{"compound": "trigonal Ba1 P2 Zn2", "space_group": "P-3m1, No. 164", "method": "BEEF-vdW", "isotropic shear modulus μ (Hill approximation) [GPa]": 38.04, "Young's modulus (Voigt–Reuss–Hill average) [GPa]": 93.40, "C11 [GPa]": 110.2, "C12 [GPa]": 23.98, "C13 [GPa]": 31.21}
{"compound": "Ti2VMoC4", "space_group": "C2/m", "method": "r²SCAN+D3(BJ)", "mean atomic volume [A^3/atom]": 9.7}
{"compound": "monoclinic C7H3F2N", "space_group": "P2_1/m, No. 11", "system": "at a pressure of 1.5 GPa", "method": "r²SCAN+D3(BJ)", "remark": "doubtful", "reciprocal of the direction-averaged inverse hole effective mass [m₀]": 2.576}
{"compound": "tetragonal YNbO4", "space_group": "I4_1/a, No. 88", "method": "PBEsol", "calculated minimum direct energy gap [eV]": 4.012, "measured": "YNbO4 (C2/c): band gap = 4.1 eV (powder, absorption edge and luminescence excitation)"}
{"compound": "triclinic Ag3 Al4 Mg2 Pd1", "space_group": "P1, No. 1", "system": "uniaxially strained by +2.4% along [100]", "method": "PBEsol", "DOS near E_F (about ±0.2 eV) [states/eV per atom]": 0.297, "elastic strain energy [meV per atom]": 2.647, "uniaxial stress σ (positive in tension) [GPa]": 1.836}
{"compound": "monoclinic Au1 F1 O1", "space_group": "C2/m, No. 12", "method": "PBEsol", "formation energy from the elements [eV per atom]": -0.19}
{"compound": "CuNiAl", "space_group": "P3m1", "method": "EAM (force field)", "lowest zone-centre optic mode frequency (negative when imaginary) [cm-1]": 52.16}
{"compound": "rhombohedral O8 Sr3 Ta2", "space_group": "R-3m, No. 166", "system": "uniaxially strained by -1% along [1-100]", "method": "PBEsol", "mean atomic volume [A^3/atom]": 15.5}
{"compound": "wurtzite HgS", "method": "vdW-DF-cx", "formation energy from the elements [eV per atom]": -0.35, "measured": "HgS (cinnabar (red), P3121): formation enthalpy = -13.9 kcal/mol"}
{"compound": "orthorhombic Cd4 S7 Sn3", "space_group": "Imm2, No. 44", "method": "PET-OMAD-S (machine-learned potential)", "lowest zone-centre optic mode frequency (negative when imaginary) [cm-1]": 34.48}
{"compound": "triclinic Ba1 O12 Sc2 Te4", "space_group": "P-1, No. 2", "method": "MACE-MPA-0 (machine-learned potential)", "mean atomic volume [A^3/atom]": 17.8}
{"compound": "Zn3HgSe4", "space_group": "Pmm2", "system": "Pm order", "method": "r2SCAN", "mean atomic volume [A^3/atom]": 24.3}